When a (001)-oriented surface of rock-salt LaTe [Fm-3m, No. 225] (d<sub>slab</sub> = 6.4 Å) is calculated with revPBE+D3(BJ), the work function Φ is 3.28 eV.
We ran r²SCAN on a (010)-oriented surface of Zr<sub>3</sub>WRu<sub>2</sub>Si<sub>3</sub> [Amm2, No. 38] (d<sub>slab</sub> = 17.8 Å) and found that its work function Φ is 3.94 eV.
We ran PBEsol on the (100) surface of TiNbGe2 [Cmmm] (3.6 Å film) and found that its work function Φ is 3.70 eV.
When a (11-20)-oriented surface of MnCoSeTe [P3m1, No. 156] (d<sub>slab</sub> = 8.0 Å) is calculated with LDA (remark: doubtful), the work function Φ is 4.82 eV.
We ran LDA on a (111)-oriented surface of L12 Pd<sub>3</sub>Sn (d<sub>slab</sub> = 13.8 Å) and found that its work function Φ is 5.17 eV.
We ran optB86b-vdW on a (010)-oriented surface of HfMo [Cmmm, No. 65] (d<sub>slab</sub> = 9.8 Å) and found that its work function Φ is 4.26 eV.
We ran LDA on the (100) surface of SrCuZnGe2 [I-4m2] (4.2 Å film) and found that its work function Φ is 3.85 eV.
When a (001) film of Fe (about 13 Å thick, with Ta for the outermost Fe) is calculated with WC, the work function Φ is 4.44 eV.
We ran PBE on a (110)-oriented surface of MnFeNi<sub>2</sub> [P4mm, No. 99] (d<sub>slab</sub> = 5.2 Å) and found that its work function Φ is 4.46 eV.
When a (010)-oriented surface of ReCoP [Pnma, No. 62] (d<sub>slab</sub> = 5.7 Å) is calculated with vdW-DF-C09, the work function Φ is 5.10 eV.
When a (001)-oriented surface of Ru<sub>2</sub>GeSi [P2<sub>1</sub>, No. 4] (d<sub>slab</sub> = 14.5 Å) is calculated with LAK, the work function Φ is 4.45 eV.
When a (100)-oriented surface of W<sub>3</sub>Mo<sub>2</sub> [C2/m, No. 12] (d<sub>slab</sub> = 13.0 Å) is calculated with r²SCAN, the work function Φ is 4.38 eV.
We ran HSE06 on a (110)-oriented surface of TaAs<sub>2</sub> [C2/m, No. 12] (d<sub>slab</sub> = 9.5 Å) and found that its work function Φ is 5.13 eV.
When Br on the Te site (BrTe) (3-fold site) in a sheet of GeBi<sub>2</sub>Te<sub>4</sub> (1 in every 16 substituted) is calculated with PBE (remark: doubtful), the work function Φ is 4.07 eV.
We ran PBEsol on a (0001)-oriented surface of TaNb<sub>2</sub>Ru<sub>9</sub> [P-3m1, No. 164] (d<sub>slab</sub> = 13.3 Å) and found that its work function Φ is 4.77 eV.
When a (010)-oriented surface of AuCu<sub>4</sub>Al<sub>5</sub> [Cm, No. 8] (d<sub>slab</sub> = 8.2 Å) is calculated with BLYP, the work function Φ is 4.13 eV.
We ran r²SCAN on a (100)-oriented surface of Mo<sub>2</sub>AsP [Pmn2<sub>1</sub>, No. 31] (d<sub>slab</sub> = 8.3 Å) and found that its work function Φ is 4.43 eV.
We ran PBE+D4 on the (0001) surface of 4H-Ag [P63/mmc] (7.0 Å film) (remark: doubtful: the k-mesh, or the interpolation on it, may be too coarse) and found that its work function Φ is 4.62 eV. In the lab, Ag (Fm-3m) shows a work function of 4.26 eV (pure bulk).
When the (010) surface of LiAgCo2O4 [C2/m] (4.3 Å film) is calculated with PBE, the work function Φ is 4.34 eV.
We ran PW91 on a (100)-oriented surface of HfTiN [Pmn2<sub>1</sub>, No. 31] (d<sub>slab</sub> = 6.3 Å) and found that its work function Φ is 2.71 eV.
When a (100)-oriented surface of W<sub>3</sub>Ge<sub>2</sub>Si<sub>4</sub> [Fmm2, No. 42] (d<sub>slab</sub> = 6.9 Å) is calculated with optB86b-vdW, the work function Φ is 4.52 eV.
When a (11-20)-oriented slab of TiTaC (≈9-Å-thick layer) is calculated with r²SCAN, the work function Φ is 3.35 eV.
We ran PBE+D3(BJ) on the (001) surface of AlCu [Pmmn] (10.3 Å film) and found that its work function Φ is 4.21 eV.
We ran PBEsol on a (11-20)-oriented surface of PdPtSbSn [P3m1, No. 156] (d<sub>slab</sub> = 6.2 Å) and found that its work function Φ is 4.51 eV.
When a (110)-oriented slab of TaC (thickness ≈ 8 Å, Nb substituted for the outermost Ta) is calculated with PBEsol, the work function Φ is 4.04 eV.
When a (11-20)-oriented slab of Ta<sub>2</sub>CS (ca. 8 Å thick, in the ordered crystal's own setting) is calculated with PBEsol, the work function Φ is 4.13 eV.
When a (11-20)-oriented surface of InGaTe<sub>2</sub> [R-3m, No. 166] (d<sub>slab</sub> = 6.4 Å) is calculated with r²SCAN, the work function Φ is 4.47 eV.
We ran PBE on a (001)-oriented surface of LuNi<sub>4</sub>P<sub>2</sub> [P4<sub>2</sub>/mnm, No. 136] (d<sub>slab</sub> = 7.1 Å) and found that its work function Φ is 4.29 eV.
We ran PBE on the (110) surface of YVRu2 [P4/mmm] (4.4 Å film) and found that its work function Φ is 3.67 eV.
We ran r²SCAN on a nanosheet of 3R graphite (C) (4 layers thick) (remark: doubtful) and found that its work function Φ is 4.35 eV. As measured, C (graphene, P63/mmc) has a work function of 4.34 eV (monolayer, film).
We ran r²SCAN on a (110)-oriented surface of MgCu [P4mm, No. 99] (d<sub>slab</sub> = 4.4 Å) and found that its work function Φ is 3.71 eV.
We ran r²SCAN on a (100)-oriented surface of Nb<sub>2</sub>AlN<sub>3</sub> [C2/m, No. 12] (d<sub>slab</sub> = 14.0 Å) and found that its work function Φ is 3.56 eV.